Computed values

Rb5RhSeO2 (P4/mmm)
functional: DD-r²SCANH
maximum local spin moment: 1.531 μB

SrCaZnP₂ (No. 36)
functional: HSE06 hybrid DFT
theoretical minimum direct band gap: 1.841 eV

Ti₂TaNbCo₄Al₄ (No. 8), (001) in-plane biaxial strain of +1.5%
functional: PET-OMat-S (machine-learned potential)
V/N: 14 Å³/atom

kyanite (Al₂SiO₅), (100) in-plane biaxial strain of -1.2%
functional: r2SCAN meta-GGA
electron band mass: 0.42 m_0

Y₄PtAl₃ (No. 25), (010) in-plane biaxial strain of -3%
functional: DFT-LDA
theoretical band-gap energy: 0.0 eV

Ba₃In₂O₆ (No. 139)
functional: vdW-DF2
V/N: 19 Å³/atom
experiment: volume 17.29 Å³/atom (diffraction)

MgHf₂Ni₉ (No. 123)
functional: r2SCAN meta-GGA
formation enthalpy: -0.4 eV atom⁻¹

ScInGa₂N₄ (No. 123)
functional: DFT-LDA
mean density of states in a window of roughly ±0.2 eV centred on E_F: 0.093 states/eV per atom